{"formula": "WH", "sg": "P63/mmc", "xc": "LDA", "remark": "without LO-TO splitting", "highest zone-center phonon frequency [cm⁻¹]": 1068}
{"formula": "dolomite C2CaMgO6", "measured": "volume = 10.71 Å³/atom (diffraction)", "xc": "LDA", "volume [Å³ per atom]": 10.2}
{"formula": "O8ScTa2Y", "sg": "P2, #3", "xc": "HSE", "calculated smallest direct gap [eV]": 5.898, "shear modulus (Hill average) [GPa]": 63.96, "Young's modulus (Hill average) [GPa]": 169.3, "Poisson's ratio (Hill average)": 0.324, "longitudinal speed of sound in a polycrystal [km/s]": 5.885, "transverse speed of sound in a polycrystal [km/s]": 3.004}
{"formula": "Au2Pd3Zr", "sg": "Cmmm, #65", "case": "+1% biaxial strain in the (001) plane", "xc": "GGA-PBEsol", "lowest optical phonon at the zone centre (negative if imaginary) [cm⁻¹]": 81.12}